DFT results

We ran PET-OMat-S (machine-learned potential) on Ta2Cr3Fe (space group #166) and found that its volume is 13.6 Å³/atom.
We ran r2SCAN meta-GGA on Sc2Hf3N4 (space group P-3m1) and found that its volume is 12.8 Å³/atom.
When Ba2SrCu3As3 (space group #155) (R32 configuration, 67% heteroatomic pairs) is calculated with r2SCAN+SOC, the volume is 24.2 Å³/atom.
When Li4OBr2 (space group I4/mmm) (+1% biaxial strain in the (110) plane) is calculated with HSE06 hybrid DFT, the volume is 15.2 Å³/atom.
In experiments on unstrained CaTiO3 (I4/mcm), the volume is 11.76 Å³/atom (298 K, diffraction). We ran SCAN on tetragonal CaTiO3 perovskite (uniaxial [001] strain of -2.25%) and found that its volume is 11.1 Å³/atom.
We ran DFT (PBEsol) on ordered Al0.5Ga0.5 (space group #38) and found that its volume is 17.5 Å³/atom.
When ZnTeSe2 (space group C2/m) is calculated with r2SCAN+D3(BJ), the volume is 23.4 Å³/atom.
When BaSb (space group #194) is calculated with DFT (PBEsol), the volume is 40.9 Å³/atom.
We ran r2SCAN+D3(BJ) on Ti2PtS4Se2 (space group #8) and found that its volume is 20.0 Å³/atom.
We ran PET-MAD-S 1.6 (machine-learned potential) on Pb3Hg2Te5 (space group R-3m) and found that its volume is 32.4 Å³/atom.
As measured, unstrained Mn3WO6 (R-3) has a volume of 11.96 Å³/atom (diffraction). When Mn3WO6 (space group #148) (uniaxial [11-20] strain of -1%) is calculated with DFT (PBEsol) (remark: not the ground state), the volume is 11.6 Å³/atom.
When Cd2Hg3Se2TeS2 (space group #6) (under an applied pressure of 1.5 GPa) is calculated with SOGGA, the volume is 27.2 Å³/atom.
We ran r2SCAN meta-GGA on Nb2CrFe3 (space group #194) (remark: doubtful) and found that its volume is 13.7 Å³/atom.
When MgCdZn5O7 (space group #160) is calculated with DFT (PBEsol), the volume is 12.4 Å³/atom.
When Sc5Bi4S (space group I4/mmm) is calculated with r2SCAN meta-GGA, the volume is 25.4 Å³/atom.
As measured, unstrained Rb2FeF5 (Pnma) has a volume of 16.48 Å³/atom (diffraction). When Rb2FeF5 (space group #123) (uniaxial [001] strain of -1.5%) is calculated with PET-OMat-S (machine-learned potential), the volume is 20.1 Å³/atom.